According to vdW-DF-cx, Mo3S7TaTe (Cm) has a cell volume per atom of 18.9 Å3/atom.

At the DFT (PBEsol) level, Ag (Im-3m) shows a cell volume per atom of 17.1 Å3/atom. In the lab, Ag (Fm-3m) shows a volume of 16.87 Å³/atom (diffraction).

According to DFT (PBE), SnGe4 (R3m) (-1.2% biaxial strain in the (010) plane) has a cell volume per atom of 25.9 Å3/atom.

According to AM05, MnB2 (P6/mmm) (-3% biaxial strain in the (0001) plane) has a cell volume per atom of 7.1 Å3/atom. In experiments on unstrained MnB2 (P6/mmm), the volume is 7.93 Å³/atom (diffraction).

According to MACE-MPA-0 (machine-learned potential), ordered Al0.5Ga0.5Bi (P-4m2) (remark: doubtful: it relaxed to a cell whose proportions differ from the given one's by over 8%) has a cell volume per atom of 31.3 Å3/atom.

At the PET-OMat-S (machine-learned potential) level, Fe3Ni8Pt (Pmmm) (-1.5% (100) biaxial strain) shows a cell volume per atom of 11.3 Å3/atom.

At the DFT-LDA level, CdS2Te2Zn3 (P-4m2) (+1.6% (001) biaxial strain) shows a cell volume per atom of 24.6 Å3/atom.

At the DFT (PBEsol) level, Co3Nb2Ru (P63/mmc) shows a cell volume per atom of 12.9 Å3/atom.

According to PBE+D3, wurtzite ClCu has a cell volume per atom of 19.1 Å3/atom. Experiment gives ClCu (P63mc) a volume of 21.25 Å³/atom (diffraction).

According to DFT (PBE), MnTe (P63/mmc) (remark: doubtful: it relaxed to a cell whose proportions differ from the given one's by over 8%) has a cell volume per atom of 22.8 Å3/atom. In the lab, MnTe (Fm-3m) shows a volume of 26.73 Å³/atom (diffraction).

At the LAK level, ordered TiGe0.5Si1.5 (C222) shows a cell volume per atom of 14.6 Å3/atom.

At the PET-OMat-S (machine-learned potential) level, Si4Ti3W (Pm) (-1% uniaxial strain parallel to [100]) shows a cell volume per atom of 14.6 Å3/atom.

At the GFN1-xTB (tight binding) level, ordered In0.25Al0.75As (P-4m2) shows a cell volume per atom of 22.6 Å3/atom.

At the PET-OMat-S (machine-learned potential) level, Zr2NbN3 (P-3m1) shows a cell volume per atom of 11.7 Å3/atom.

At the MACE-MPA-0 (machine-learned potential) level, Na2O (Pn-3m) shows a cell volume per atom of 21.1 Å3/atom. In experiments on Na2O (Fm-3m), the volume is 14.25 Å³/atom (diffraction).

At the SCAN level, BaO2SeZr (P4/mmm) shows a cell volume per atom of 19.7 Å3/atom.

According to MACE-MPA-0 (machine-learned potential), calcite CCaO3 (R-3c) has a cell volume per atom of 12.6 Å3/atom. As measured, it has a volume of 12.24 Å³/atom (diffraction).

At the WC level, quartz (O2Si) (P3221) (+1% uniaxial strain parallel to [0001]) shows a cell volume per atom of 13.1 Å3/atom. In experiments on unstrained O2Si (P3221), the volume is 12.56 Å³/atom (diffraction).

At the DFT (PBEsol) level, HfN4Nb2Ta (P2/m) shows a cell volume per atom of 10.8 Å3/atom.

At the PET-MAD-S 1.6 (machine-learned potential) level, ordered Sn0.5Ge0.5 (Pmma) (P = 6 GPa) shows a cell volume per atom of 26.4 Å3/atom.

At the GFN1-xTB (tight binding) level, GeNi6Si5 (Pmm2) (-2.4% (001) biaxial strain) (remark: doubtful: it relaxed to a cell whose proportions differ from the given one's by over 8%) shows a cell volume per atom of 12.9 Å3/atom.

At the DFT (PBEsol) level, Cu2O4SiZn (P-3m1) shows a cell volume per atom of 10.7 Å3/atom.

At the Stillinger-Weber (force field) level, Cd5Hg2SeTe6 (Imm2) (+1% biaxial strain in the (001) plane) shows a cell volume per atom of 33.2 Å3/atom.

At the GFN1-xTB (tight binding) level, B4P3Sb (P-43m) (+2% (110) biaxial strain) shows a cell volume per atom of 13.5 Å3/atom.